Simulation summary

Compound & Space group & Method & Auxiliary-field QMC bulk modulus B [GPa] & Equilibrium volume V_0 from auxiliary-field QMC [Å³/atom] & Relative change in cell volume on going from DFT to auxiliary-field QMC [%] & measured \\
\hline
CaMgO2 & Pmmn, #59 & AFQMC on the volume (with the RPA's size correction) & 129.6 & 11.69 & 0.9 & - \\
BaTi(PO4)2 & C2/m & AFQMC on the volume (with the RPA's size correction) & 59.3 & 13.63 & -1.8 & - \\
ordered CaGe0.5Si0.5N2 & I-42m, #121 & AFQMC on the volume (with the RPA's size correction) & 144.9 & 13.20 & 0.8 & - \\
Ca2AsF & Pmmn & AFQMC on the volume (with the RPA's size correction) & 54.7 & 22.48 & 0.9 & - \\
BaAg2O2 & I41/amd, #141 & AFQMC on the volume (with the RPA's size correction) & 65.3 & 18.44 & -0.5 & - \\
SrBi2O6 & P-31m & AFQMC on the volume (with the RPA's size correction) & 70 & 15.77 & -1.7 & volume 15.77 Å³/atom (diffraction) \\
ZnSc2O4 & Fd-3m & AFQMC on the volume (with the RPA's size correction) & 175 & 11.92 & 0.4 & - \\